With r2SCAN, we obtain for caesium permanganate (CsMnO4) (space group #62) a rms displacement at 298 K (O, a) of 0.221 Å, a rms displacement at 298 K (O, b) of 0.210 Å and a rms displacement at 298 K (O, c) of 0.213 Å. Calculations on positive charge carriers (holes) in Bi2Cu2O2TeSe (space group #99) with HSE06+SOC yield a highest power factor over relaxation time (300 K) of 33 ×10¹⁰ W/(m K² s), a highest power factor over relaxation time (600 K) of 58 ×10¹⁰ W/(m K² s) and a highest power factor over relaxation time (900 K) of 72 ×10¹⁰ W/(m K² s). Calculations on electrons in MgTe (space group F-43m) with r2SCAN+SOC yield a Seebeck coefficient at 900 K (doping 1e+18 per cm³) of -617 μV/K, a Seebeck coefficient at 900 K (doping 1e+19 per cm³) of -420 μV/K, a Seebeck coefficient at 900 K (doping 1e+20 per cm³) of -232 μV/K and a Seebeck coefficient at 900 K (doping 1e+21 per cm³) of -90 μV/K. With r2SCAN+U, we obtain for Ba3FeSbO7 (space group #107) (for T = 300 K) a frequency below which heat is carried in 100 nm grains (50%) of 77 cm-1 and a frequency below which heat is carried in 100 nm grains (90%) of 300 cm-1. With r2SCAN+SOC, we obtain for positive charge carriers (holes) in BaAg2SnS4 (space group #23) (remark: The undoped crystal's own electrons and holes change the coefficient by 10 μV/K or more up to 10¹⁸ per cm³ at 900 K, and the second set's often at heavier doping and lower temperature too. Those values hang on the gap, and on giving electrons and holes the same relaxation time. r2SCAN usually makes a gap too narrow. HSE06 gives these bands a gap of 1.38 eV) a Seebeck coefficient at 300 K (doping 1e+18 per cm³) of 405 μV/K, a Seebeck coefficient at 300 K (doping 1e+19 per cm³) of 214 μV/K and a Seebeck coefficient at 300 K (doping 1e+20 per cm³) of 70 μV/K. Calculations on electrons in K2PdC2 (space group P-3m1) with HSE06+SOC yield a Seebeck coefficient at 600 K (doping 1e+18 per cm³) of -586 μV/K, a Seebeck coefficient at 600 K (doping 1e+19 per cm³) of -388 μV/K, a Seebeck coefficient at 600 K (doping 1e+20 per cm³) of -200 μV/K and a Seebeck coefficient at 600 K (doping 1e+21 per cm³) of -63 μV/K. Calculations on CrSi2-type HfSn2 with r2SCAN yield a vibrational free energy (50 K) of 21 meV/atom, a vibrational free energy (100 K) of 15 meV/atom, a vibrational free energy (200 K) of -11 meV/atom, a vibrational free energy (298 K) of -48 meV/atom, a vibrational free energy (600 K) of -206 meV/atom and a vibrational free energy (1000 K) of -476 meV/atom. Calculations on Zn(NO3)2 (space group Pa-3) with r2SCAN yield a vibrational free energy (50 K) of 104 meV/atom, a vibrational free energy (100 K) of 102 meV/atom, a vibrational free energy (200 K) of 91 meV/atom, a vibrational free energy (298 K) of 75 meV/atom, a vibrational free energy (600 K) of -6 meV/atom and a vibrational free energy (1000 K) of -161 meV/atom. With r2SCAN and r2SCAN+rVV10, we obtain for Ba3BiO3Cl3 (space group Pnma) a highest polar longitudinal frequency of 616 cm-1. Calculations on ZrPd2 (space group I4/mmm) with r2SCAN yield an electron phonon coupling lambda of 0.30, a three lowest branches share of lambda of 49 %, a superconducting temperature of 0.00 K, a superconducting temperature anisotropic of 0.00 K, a Sommerfeld coefficient with phonon enhancement of 5.3 mJ/(K² mol of formula units) and a states of both spins at Fermi level of 0.58 per eV per atom. With r2SCAN+U, we obtain for FeAlF6 (space group R-3) (at 600 K) a frequency below which heat is carried (50%) of 94 cm-1 and a frequency below which heat is carried (90%) of 313 cm-1. Calculations on TiMnRuSb (space group #216) with r2SCAN yield a largest longitudinal e of 0.24 C/m², a largest longitudinal d of 1.1 pC/N, a largest shear d of 1.8 pC/N, a size of hydrostatic d of 0.0 pC/N, a largest longitudinal g of 2.1 mV m/N and a largest thickness coupling k2 of 0.0 %. With r2SCAN, we obtain for KEuSiS4 (space group P21) (at 300 K) a frequency below which heat is carried in 100 nm grains (50%) of 33 cm-1 and a frequency below which heat is carried in 100 nm grains (90%) of 71 cm-1. With r2SCAN, we obtain for Rh2UO6 (space group #136) (for T = 300 K) a frequency below which heat is carried in 100 nm grains (50%) of 96 cm-1 and a frequency below which heat is carried in 100 nm grains (90%) of 232 cm-1. Calculations on positive charge carriers (holes) in beta-gallium oxide hydroxide (space group #31) with r2SCAN+SOC yield a Seebeck coefficient at 600 K (doping 1e+18 per cm³) of 815 μV/K, a Seebeck coefficient at 600 K (doping 1e+19 per cm³) of 617 μV/K, a Seebeck coefficient at 600 K (doping 1e+20 per cm³) of 419 μV/K and a Seebeck coefficient at 600 K (doping 1e+21 per cm³) of 227 μV/K. With HSE06+SOC, we obtain for positive charge carriers (holes) in Ca5Ge2N6 (space group #15) a Seebeck coefficient at 900 K (doping 1e+18 per cm³) of 746 μV/K, a Seebeck coefficient at 900 K (doping 1e+19 per cm³) of 548 μV/K, a Seebeck coefficient at 900 K (doping 1e+20 per cm³) of 351 μV/K and a Seebeck coefficient at 900 K (doping 1e+21 per cm³) of 161 μV/K. Calculations on Rb2TiSi6O15 (space group #9) with HSE06 yield an electronic permittivity of 2.56, a refractive index of 1.60, a birefringence of 0.023, a reflectance below the gap of 0.053 and an electronic polarisability of 27.9 Å³ per formula unit. Calculations on CdZnSeS (space group #160) with r2SCAN yield an electronic permittivity of 6.12, an ionic permittivity of 3.83, a refractive index of 2.47, a birefringence of 0.027, a reflectance below the gap of 0.180 and an electronic polarisability of 14.4 Å³ per formula unit. With HSE06+SOC, we obtain for NbOI3 (space group C2) a undoped Seebeck coefficient (best conducting, 900 K) of 808 μV/K, a undoped Seebeck coefficient (second, 900 K) of -70 μV/K and a undoped Seebeck coefficient (third, 900 K) of 471 μV/K. Calculations on KInTe2 (space group I4/mcm) with r2SCAN+SOC (remark: The undoped crystal's own electrons and holes change the coefficient by 10 μV/K or more up to 10¹⁸ per cm³ at 900 K, and the second set's often at heavier doping and lower temperature too. Those values hang on the gap, and on giving electrons and holes the same relaxation time. r2SCAN usually makes a gap too narrow. HSE06 gives these bands a gap of 1.58 eV) yield a undoped conductivity over relaxation time (900 K) of 0.0048 ×10¹⁸ per Ω m s. With r2SCAN+U, we obtain for SrNi2TeO6 (space group #146) a highest phonon frequency of 725 cm-1, a highest longitudinal phonon frequency at gamma of 719 cm-1, a mean phonon frequency of 346 cm-1, a Debye temperature of the mean phonon frequency of 664 K, a widest phonon gap of 32 cm-1 and a zero point energy of 64.3 meV/atom. Calculations on conduction electrons in DyCuW2O8 (space group #2) with HSE06 yield a Seebeck coefficient at 300 K (doping 1e+18 per cm³) of -611 μV/K, a Seebeck coefficient at 300 K (doping 1e+19 per cm³) of -413 μV/K, a Seebeck coefficient at 300 K (doping 1e+20 per cm³) of -219 μV/K and a Seebeck coefficient at 300 K (doping 1e+21 per cm³) of -67 μV/K. With r2SCAN, we obtain for InIrSe3 (space group #12) (for T = 600 K) a lattice thermal conductivity (a) of 5.2 W/(m K), a lattice thermal conductivity (b) of 4.3 W/(m K) and a lattice thermal conductivity (c) of 2.5 W/(m K). Calculations on Cu2BeSiSe4 (space group #121) with r2SCAN yield a highest phonon frequency of 522 cm-1, a highest longitudinal phonon frequency at gamma of 522 cm-1, a mean phonon frequency of 210 cm-1, a Debye temperature of the mean phonon frequency of 402 K, a widest phonon gap of 113 cm-1 and a zero point energy of 39.0 meV/atom. Calculations on positive charge carriers (holes) in Be2(BO3)F (space group #167) with HSE06+SOC yield a Seebeck coefficient at 900 K (doping 1e+18 per cm³) of 823 μV/K, a Seebeck coefficient at 900 K (doping 1e+19 per cm³) of 625 μV/K, a Seebeck coefficient at 900 K (doping 1e+20 per cm³) of 428 μV/K and a Seebeck coefficient at 900 K (doping 1e+21 per cm³) of 238 μV/K. Calculations on barite-type anhydrous calcium sulfate (space group #62) with r2SCAN yield a volume of 11.8 Å³ per atom. In experiments on CaSO4 (Cmcm), the volume is 12.73 Å³/atom (diffraction). With PBEsol+SOC, we obtain for BaSn5 (space group P6/mmm) a resistivity rise at 300 K of 0.34 % per K, a resistivity at 77 K of 5.9 μΩ cm, a resistivity of 8nm wire along best of three axes at 300 K of 28 μΩ cm, a current weighted mean free path at 300 K of 5.4 nm, a Drude lifetime at 300 K of 5.1 fs and an electronic thermal conductivity by Wiedemann Franz at 300 K of 28 W/(m K). With r2SCAN, we obtain for MgPd5P (space group #123) a thermal expansion at 300 K (a) of 11.5 ppm/K, a thermal expansion at 300 K (b) of 11.5 ppm/K and a thermal expansion at 300 K (c) of 11.7 ppm/K. With r2SCAN+rVV10, we obtain for Sr4BiNTe (space group #107) a highest phonon frequency of 437 cm-1, a highest longitudinal phonon frequency at gamma of 375 cm-1, a mean phonon frequency of 133 cm-1, a Debye temperature of the mean phonon frequency of 256 K, a widest phonon gap of 73 cm-1 and a zero point energy of 24.8 meV/atom. Calculations on BiScTe3 (space group #160) (for T = 600 K) with r2SCAN+rVV10 yield a lattice thermal conductivity (a) of 1.5 W/(m K), a lattice thermal conductivity (b) of 1.5 W/(m K) and a lattice thermal conductivity (c) of 0.49 W/(m K). With r2SCAN, we obtain for Pr3Si2O7Cl3 (space group #4) a largest shear thickness coupling k2 of 3.4 %, a largest clamped film e31f of 0.27 C/m² and a largest harvesting figure of 0.64 GPa. Calculations on LuRuO4 (space group #14) with r2SCAN and HSE06 yield a highest polar longitudinal frequency of 782 cm-1.